Compound & Symmetry & Case & Method & Remark & Result & measured \\
\hline
zirconium titanium selenide (ZrTi$_3$Se$_8$) & P-4m2, No. 115 & -2% biaxial strain in the (100) plane & MACE-MPA-0 (machine-learned potential) & - & average volume per atom 24 Å^3/atom & - \\
intermetallic TiCo & Pm-3m, No. 221 & - & PBEsol & without LO-TO splitting & maximum zone-center phonon frequency (no LO-TO splitting) 235 cm-1 & - \\
Sc$_2$SeTe$_2$ & - & 2D form, +2.4% uniaxial strain in its plane, at right angles to a shortest lattice vector & GLLB-SC & - & directionally averaged hole effective mass (harmonic mean) 0.234 mₑ & - \\
GeHfMg$_2$O$_6$ & R3, No. 146 & - & HSE06 & - & calculated min. direct gap 5.519 eV & - \\
tantalum phosphide (TaP) & P-6m2, No. 187 & -0.75% biaxial strain in the (11-20) plane & r2SCAN & - & a 3.305 Å; unit cell dimension c 3.290 Å; density ρ 11.23 g/cm³; mean nearest-neighbor separation 2.520 Å; minimum first-shell coordination distance d$_{min}$ of P 2.520 Å; maximum first-shell bond length around phosphorus 2.527 Å & unstrained TaP (I41md): density 11.1 g/cm³ \\
lutetium gallium aluminum carbide (Lu$_6$GaAlC$_2$) & P4/mmm, No. 123 & - & PBEsol & - & average volume per atom 20 Å^3/atom & - \\
GeSiTaZr & Pmmm, No. 47 & - & PET-OMAD-S (machine-learned potential) & - & average volume per atom 17 Å^3/atom & - \\
RuCoNi2Si8 & P2/m & -1% biaxial strain in the (001) plane & LDA & - & average volume per atom 13 Å^3/atom & - \\
intermetallic Li$_2$AgBi & F-43m, No. 216 & +0.5% uniaxial strain along [001] & r2SCAN & - & DOS within ~0.2 eV of E$_F$ 0.020 states/eV per atom; E$_{strain}$ 0.008 meV per atom; axial stress under uniaxial loading (tensile positive) 0.055 GPa & - \\
ReS8Ti3 & P-6m2, no. 187 & in the Mo3ReS8 lattice & PBE+D3(BJ) & doubtful & DOS within ~0.4 eV of E$_F$ 0.421 states/eV per atom; spin polarization ratio near the Fermi energy 7.02 % & - \\
rubidium phosphide (Rb$_2$P$_3$) & Fmmm, No. 69 & - & r2SCAN & - & average volume per atom 32 Å^3/atom & volume 31.77 Å³/atom (diffraction) \\
ScAl3N4 & Pm & - & HSE06 & - & calculated min. direct gap 5.066 eV & - \\